First-principles data

Formula	Space group	System	Functional	Remark	Result	experiment
2H-SnS2	P-3m1	+1.2% biaxial strain in the (0001) plane	PBE+D3(BJ)	-	unit-cell edge length a 3.711 Å; c-axis lattice parameter 5.735 Å; mass density 4.438 g cm⁻³; mean nearest-neighbour distance 2.594 Å; minimum first-shell coordination distance d$_{min}$ of S 2.594 Å; largest S–ligand distance in the first coordination shell 2.594 Å	unstrained SnS2 (P-3m1): density 4.5 g/cm³ (288 to 298 K); unstrained SnS2 (hexagonal, P-3m1): a = 3.648, c = 5.899 Å
GeSi$_2$O$_6$	C2	+0.8% uniaxial strain along [001]	rigid-ion Morse (force field)	-	energy relative to the unstrained structure 0.205 meV atom⁻¹; uniaxial stress (tension positive) 0.607 GPa	-
ordered Ta$_{0.5}$Nb$_{0.5}$Co$_3$	P$\bar{6}$m2	-1.2% uniaxial strain along [0001]	PBEsol	-	mean atomic volume 11.4 Å³/atom	-
tetragonal SiS$_2$	I$\bar{4}$2d	-	PET-OMat-S (machine-learned potential)	-	mean atomic volume 23.3 Å³/atom	volume 21.34 Å³/atom (diffraction)
Al$_4$Cu$_2$Ni$_3$Pt	P3m1	-0.5% biaxial strain in the (10-10) plane	PBEsol	-	DOS within ~0.2 eV of E$_F$ 0.509 states/eV per atom; energy relative to the unstrained structure 0.539 meV atom⁻¹; ⟨σ$_∥$⟩ (tension positive) -1.222 GPa	-
α-NiS	P6$_3$/mmc	+1% biaxial strain in the (0001) plane	PBEsol	-	lowest optical phonon frequency at Γ (imaginary shown as negative) 78.30 1/cm	-
B2 AlRu	Pm$\bar{3}$m	-	SCAN	-	mean atomic volume 13.1 Å³/atom	volume 13.39 Å³/atom (diffraction)
ZnSiN$_2$	P$\bar{6}$m2	-	PBEsol	-	DOS within ~0.2 eV of E$_F$ 0.270 states/eV per atom; average Fermi velocity 5.260 10⁵ m/s	-
FeCoB2	Imma	-	PET-OMat-S (machine-learned potential)	-	lowest optical phonon frequency at Γ (imaginary shown as negative) 175.0 1/cm	-
AlCu$_2$Co	R$\bar{3}$m	-	WC	-	magnetic moment per atom 0.41 μB per atom	-
SnTiSr$_2$O$_6$	I4/m	+1% biaxial strain in the (001) plane, other dimensions held	PET-MAD-S 1.6 (machine-learned potential)	-	energy relative to the unstrained structure 2.867 meV atom⁻¹; ⟨σ$_∥$⟩ (tension positive) 3.568 GPa	-
L12 Cu$_3$Fe	-	-	LDA	not the ground state	DOS within ~0.2 eV of E$_F$ 1.522 states/eV per atom; average Fermi velocity 1.553 10⁵ m/s; spin polarisation in the vicinity of the Fermi level -85.94 %; maximum spin magnetic moment on a single atom 2.405 μB	-